DFT results

1. Sn4S4SeTe3 (space group R3m): PBEsol formation energy from the elements -0.27 eV atom⁻¹
2. rock-salt TaC (space group Fm-3m): r2SCAN V/N 11.1 A^3/atom; vs experiment: volume 11.04 Å³/atom (diffraction)
3. WMoAl10 (space group P312), -2% isotropic strain within the (0001) plane: EAM (force field) energy relative to the unstrained structure 6.520 meV/atom, avg. in-plane stress (+ = tension) -3.278 GPa
4. InLi3Se2 (space group Cmme): SCAN (remark: doubtful: it includes the strain energy of another functional's geometry) formation energy from the elements -0.77 eV atom⁻¹